Simulation summary

Formula, Space group, experiment, Functional, Remark, Top optical phonon [cm-1]
skutterudite cobalt triarsenide, -, -, OFR2, without LO-TO splitting, 324
stannite copper cobalt tin sulfide, -, -, OFR2, without LO-TO splitting, 338
scheelite YLF, -, highest zone-centre phonon 447 cm⁻¹ (Raman), BLYP, without LO-TO splitting, 423
γ-copper(I) iodide, "F-43m, #216", "highest zone-centre phonon 133 cm⁻¹ (single crystal, 80 K, Raman)", revPBE+D3, without LO-TO splitting, 151
WOCl4 (tungsten oxytetrachloride), "I4, #79", -, "PET-OMat, harmonic, on a structure that the potential relaxed and DFT didn't", without LO-TO splitting, 558
KLuW2O8, C2/c, -, BLYP, without LO-TO splitting, 891
tetragonal Na3SbS4, P-421c, -, r²SCAN+D3, without LO-TO splitting, 396
1T-TiSe2, P-3m1, -, BEEF-vdW, without LO-TO splitting, 281
Ag2MoO4 (silver molybdate), "Fd-3m, #227", "highest zone-centre phonon 872 cm⁻¹ (powder, 295 K, micro-Raman)", AM05, without LO-TO splitting, 840
2H-tungsten diselenide, "P63/mmc, #194", highest zone-centre phonon 310 cm⁻¹ (resonant Raman scattering), AM05, it relaxed far from the starting structure; without LO-TO splitting, 311
Ba2YCu3O7, Pmmm, -, DFT (PBEsol), without LO-TO splitting, 578
alpha-molybdenum trioxide, "Pnma, #62", "highest zone-centre phonon 996 cm⁻¹ (298 K, b_u Mo-O stretch, infrared)", revPBE+D3, D3 may have made this false; without LO-TO splitting, 1031
rock-salt ytterbium monosulfide, -, zone-centre TO phonon 195 cm⁻¹ (300 K), HSEsol, without LO-TO splitting, 196
perovskite rubidium cobalt fluoride, -, highest zone-centre phonon 372.6 cm⁻¹ (infrared reflectivity fit), "PBEsol, harmonic, on the crystal relaxed again in that", without LO-TO splitting, 373
SiP2O7, Pa-3, "highest zone-centre phonon 1234 cm⁻¹ (cubic, polycrystal, Ag mode, Raman spectroscopy)", r²SCAN0, without LO-TO splitting, 1408
rock-salt europium telluride, -, "EuTe (Fm-3m): highest zone-centre phonon 110 cm⁻¹ (at 5 K, by far-infrared transmission, on a film)", vdW-DF2, without LO-TO splitting, 96
rock-salt lead telluride, -, "highest zone-centre phonon 18 cm⁻¹ (rock salt, 5 K, optical spectroscopy)", r²SCAN+rVV10, without LO-TO splitting, 35
HgCr2S4, Fd-3m, -, rev-vdW-DF2, without LO-TO splitting, 370
rock-salt MgS, Fm-3m, highest zone-centre phonon 240 cm⁻¹ (infrared spectroscopy), DFT-LDA, without LO-TO splitting, 252
tetragonal bismuth oxyiodide, -, -, rVV10, without LO-TO splitting, 411
rock-salt lithium bromide, -, "LiBr (Fm-3m): highest zone-centre phonon 170 cm⁻¹ (film, far-infrared transmission)", r²SCAN+D4, without LO-TO splitting, 167
3C-silicon carbide, -, "highest zone-centre phonon 797.5 cm⁻¹ (3C (zinc blende), 292 K, FTIR reflectance)", optB88-vdW, without LO-TO splitting, 774
corundum-type Mg4Ta2O9, -, "highest zone-centre phonon 823 cm⁻¹ (powder, 84 K, Raman scattering)", "PET-OMAD, harmonic, on a structure that the potential relaxed and DFT didn't", without LO-TO splitting, 803
rock-salt CrN, Fm-3m, "CrN (Fm-3m): highest zone-centre phonon 403 cm⁻¹ (film, 300 K, far-infrared ellipsometry)", PBE+U, without LO-TO splitting, 368
cubic zirconia, -, "ZrO2 (monoclinic, P21/c): highest zone-centre phonon 757 cm⁻¹ (highest Raman-active mode, Raman spectroscopy)", vdW-DF-cx, without LO-TO splitting, 571
pyrope (Mg3Al2Si3O12), -, -, HSE06+D3, without LO-TO splitting, 1095
portlandite calcium hydroxide, -, "highest zone-centre phonon 3637 cm⁻¹ (portlandite, powder, FTIR)", "r²SCAN+rVV10, harmonic", without LO-TO splitting, 3790
zinc-blende indium antimonide, "F-43m, #216", "highest zone-centre phonon 179.5 cm⁻¹ (300 K, THz-TDS and far-FTIR reflectivity)", LAK, without LO-TO splitting, 167
KNb3O8 (potassium triniobate), "Cmcm, #63", -, r²SCAN+D3, without LO-TO splitting, 999
double perovskite Ba2MgWO6, Fm-3m, "highest zone-centre phonon 807 cm⁻¹ (300 K, Raman spectroscopy)", vdW-DF3-opt2, without LO-TO splitting, 798
anosovite-type tantalum(V) nitride, -, "Ta3N5 (orthorhombic Ta3N5, Cmcm): highest zone-centre phonon 910 cm⁻¹ (film, 300 K, Raman spectroscopy)", "PET-OMAD, harmonic, on a structure that the potential relaxed and DFT didn't", without LO-TO splitting, 883
ZrS3, P21/m, highest zone-centre phonon 525 cm⁻¹ (Raman), r²SCAN-L, without LO-TO splitting, 523